First-principles data

Crystal	Space group	System	Method	Result	measured
wurtzite silicon carbide(10-10) surface	-	10.7 Å film, hydrogen-capped	PBEsol+D3(BJ)	calculated smallest direct gap 2.883 eV	bulk SiC (cubic, F-43m): smallest direct gap = 6.0 eV (300 K)
Lu8Te	P-62m	-	DFT-PBE	volume 28.7 Å³/atom	volume = 28.74 Å³/atom (diffraction)
Mg2CdZn3Se6	P31m	-	DFT-PBE	calculated band gap 1.58 eV	-
vanadium disilicide	-	slab model of the (0001) surface, about 8 Å thick	DFT (r2SCAN)	density of states within about 0.2 eV of the Fermi level 0.356 states/eV per atom; spin polarisation near the Fermi level -15.38 %; largest spin moment on one atom 1.336 μB	-
ScSbSeTe2	R3m	P substituting for Te (P_Te) (next to 3 Sc), 1 in 14	PBE+D3(BJ)	substitution energy 1.29 eV	-
bcc iron(1 1 0) surface	Im-3m	11.9 Å film	RPBE	work function 4.63 eV	work function = 5.12 eV ((110) face)
HfZr2N3	I4/mmm	(110) surface, 9.1 Å film	PET-OMAD-S (machine-learned potential)	surface energy 1.43 J/m2	-
Bi2AlRuO6	R-3	-	DFT-PBE	largest spin moment on one atom 0.858 μB	-